Computed values

We ran DFT-r2SCAN on zinc-blende WC (remark: doubtful: two programs disagree under PBEsol) and found that its reflectance (589 nm) is 55.31 % and its extinction coefficient at 589 nm is 3.325.
We ran MGGAC on Al4CO4 (#36) (+4.5% shear strain between [010] and [100]) (remark: doubtful) and found that its harmonic mean of the directional hole effective masses is 5.578 m_0.
We ran SevenNet-l3i5 (machine-learned potential) on Sr2RhCdN (P4/mmm) (+2% uniaxial strain along [001], other dimensions held) and found that its strain energy is 3.447 meV/atom and its axial stress under uniaxial loading (tensile positive) is 2.327 GPa.
We ran optPBE-vdW on the gadolinium manganese silicide GdMn2Si2 (#139) (+1.6% biaxial strain in the (001) plane) and found that its net spin moment is 2.1 Bohr magnetons per atom. When unstrained GdMn2Si2 (tetragonal ThCr2Si2-type, I4/mmm) is measured, the saturation moment per atom is 0.9 μB (5 K, vibrating sample magnetometry).
When NbW4Mo2 (Cm) (+1.5% biaxial strain in the (001) plane) is calculated with LAK, the calculated band gap is 0.0 eV.
When Ba3Sn5 intermetallic (#63) (+3% biaxial strain in the (001) plane) is calculated with DFT-r2SCAN, the strain energy is 11.44 meV/atom and the mean in-plane stress (negative in compression) is 1.720 GPa.
When V3In (P4/mmm) is calculated with DFT-r2SCAN, the average volume per atom is 15 Å^3/atom.
We ran r2SCANh on Ga8As7Sb (#146) (on the lattice of In8As7Sb) (remark: doubtful: the k-points may have missed a band edge, or a crossing of bands) and found that its calculated minimum direct band gap is 0.441 eV.
We ran DFT-r2SCAN on Y6CoBiSb (P-6) (+3% biaxial strain in the (10-10) plane, other dimensions held) and found that its mean NN distance is 3.079 angstrom, its shortest Sb nearest-neighbour distance is 3.268 angstrom and its longest Sb–neighbour distance in the first coordination sphere is 3.374 angstrom.
We ran DFT-PBEsol on Zr4AsSe5 (#12) (+2.4% biaxial strain in the (001) plane) and found that its average volume per atom is 23 Å^3/atom.
When W5MoN6 (P3m1) is calculated with DFT-PBEsol (remark: without LO-TO splitting), the highest-frequency Γ mode without LO–TO splitting is 743 cm-1.
When Mn4CuC2As (#187) (on the lattice of Mn4AuC2As) is calculated with r2SCAN+rVV10, the net spin moment is 1.3 Bohr magnetons per atom.
We ran DFT (LDA) on CoAg intermetallic (#166) (at 4 GPa) and found that its electronic density of states near the Fermi level (within about 0.2 eV) is 1.209 states/eV per atom, its mean magnitude of the group velocity on the Fermi surface is 3.080 10⁵ m/s, its spin polarisation in the vicinity of the Fermi level is -74.61 %, its largest local magnetic moment (spin contribution) is 1.672 μ_B, its MAE (positive for easy axis) is -0.102 meV/atom and its MAE density (easy axis if positive) is -1.224 MJ/m³.
When the scandium telluride Sc2Te3 (#70) (+2.4% shear strain between [100] and [001]) is calculated with PET-OMAD-S (machine-learned potential), the strain energy is 1.559 meV/atom and the shearing stress (τ) is 0.736 GPa.
When Sc6O6SeS2 (#162) is calculated with r2SCAN-L, the harmonic mean of the directional hole effective masses is 0.684 m_0.
We ran vdW-DF-C09 on the potassium copper chloride K4CuCl5 (#160) and found that its electron band mass is 0.66 m_0.
We ran DFT-r2SCAN on CdLaAu2Zn2 intermetallic (#12) (on the lattice of MgLaAu2Zn2) and found that its bulk modulus B is 93 GPa.
When Mo2ZrSe5Te (P3m1) is calculated with DFT (LDA), the electronic density of states near the Fermi level (within about 0.2 eV) is 0.404 states/eV per atom.
We ran DFT-PBEsol on the hafnium zirconium nickel silicide HfZrNi2Si4 (#99) and found that its calculated band gap is 0.0 eV.
We ran WC on Sr4PSbICl (#1) (remark: doubtful: it includes the strain energy of another functional's geometry) and found that its formation energy per atom is -1.6 eV atom⁻¹.
We ran DFT-PBEsol on the vanadium cobalt antimonide V4Co5Sb5 (#82) (+2% biaxial strain in the (100) plane) (remark: doubtful) and found that its electron band mass is 1.05 m_0.
When the cesium palladium magnesium bromide Cs2PdMgBr6 (#139) is calculated with PBEsol+DMFT, the largest long-lived d-shell local moment in the paramagnetic state is 0.000 μ_B and the maximum instantaneous local moment of a d shell is 0.809 μ_B.
We ran OFR2 on Y6Sc2CN (P4/mmm) and found that its formation energy per atom is -0.4 eV atom⁻¹.
We ran DFT-HSE06 on the cesium chloride CsCl3 (#166) and found that its calculated minimum direct band gap is 4.433 eV.